ordered YSc0.5Al0.5N2 (R-3m) (under biaxial strain of +1.5% in the (10-10) plane) was studied in PET-OMat-S (machine-learned potential), where its energy difference ΔE with respect to the unstrained lattice equals 5.298 meV/atom and its average in-plane stress (tensile positive) equals 4.486 GPa. Al3As2Sb (C222) was studied in LAK, where its calculated energy gap equals 1.6 eV. CsBiF4 (R-3m) (at a pressure of 3 GPa) was studied in LDA, where its volume per atom equals 18 Å³ per atom. GaAl3O6 (R3) (+4.5% uniaxial strain along [0001], other dimensions held) was studied in PBEsol, where its mean distance to the closest neighbouring atom equals 1.896 Å, its shortest O–neighbor distance in the first coordination shell equals 1.890 Å and its first-shell O bond distance (max.) equals 2.127 Å. Pb3Ti2SnO9 (P4mm) (under biaxial strain of +1% in the (100) plane) was studied in PBEsol, where its calculated energy gap equals 1.6 eV. half-Heusler ScAuSn (F-43m) was studied in PBEsol, where its formation energy equals -0.8 eV per atom. Within LDA, SiC (P-6m2) is found to have a calculated smallest valence-to-conduction band gap at the same k-point of 2.804 eV. When SiC (3C, F-43m) is measured, the smallest direct gap is 6.0 eV (298 K). Within RPBE, an atomically thin sheet of MnBiAlTe4 (remark: doubtful) is found to have a WF of 4.9 eV. Within vdW-DF-cx, ordered PbHf0.5Zr0.5O3 (R3m) (under biaxial strain of -1.2% in the (11-20) plane) (remark: doubtful) is found to have a directional harmonic mean hole mass ⟨1/mh*⟩⁻¹ of 0.828 m_0. Within LDA, K4CdP2 (R-3m) (under uniaxial strain of +3% in the [0001] direction, other dimensions fixed) (remark: doubtful) is found to have a static dielectric constant κ of 9. Within rigid-ion Morse (force field), BaSrO2 (R-3m) (-3.6% biaxial strain in the (11-20) plane, other dimensions held) is found to have an energy difference ΔE with respect to the unstrained lattice of 25.94 meV/atom and an average in-plane stress (tensile positive) of -6.746 GPa. ordered Cs0.5Rb1.5Se3 (Cm) ((001) in-plane biaxial strain of -4.5%, no out-of-plane cell relaxation) was studied in PBEsol, where its directional harmonic mean hole mass ⟨1/mh*⟩⁻¹ equals 1.065 m_0, its energy difference ΔE with respect to the unstrained lattice equals 20.48 meV/atom and its average in-plane stress (tensile positive) equals -2.452 GPa. SrAl2HfO6 (Imm2) (under biaxial strain of +0.8% in the (001) plane) was studied in PBE, where its average electron effective mass equals 1.22 m_0. SnO2 (P63mc) was studied in LDA, where its volume per atom equals 12 Å³ per atom. Measurements on SnO2 (P42/mnm) find a volume of 11.92 Å³/atom (diffraction). Within PBEsol, TiAlN2 (P3m1) is found to have a bulk modulus of 202 GPa. Within PBE, ScInAlN3 (P3m1) ((10-10) in-plane biaxial strain of -2.25%, no out-of-plane cell relaxation) is found to have a directional harmonic mean hole mass ⟨1/mh*⟩⁻¹ of 0.681 m_0.